First-principles data

MACE-MPA-0 (machine-learned potential) run on cubic BaCaNb2O6 (space group Fm-3m, #225) finished: K_0 = 170 GPa
PET-OMat-S (machine-learned potential) run on Cu3Au-type Ni3Pt (remark: without LO-TO splitting) finished: highest phonon wavenumber at q = 0 (without LO–TO splitting) = 255 cm-1
PET-MAD-S 1.6 (machine-learned potential) run on orthorhombic ordered Zr0.5Ti0.5O2 (space group Pmn2_1, #31) finished: cell volume per atom = 18.9 A^3/atom
PBEsol run on cubic lithium zinc phosphide (LiZnP) (space group F-43m, #216), -2% (001) biaxial strain finished: cell volume per atom = 14.8 A^3/atom [experiment: unstrained LiZnP (F-43m): volume 16.08 Å³/atom (diffraction)]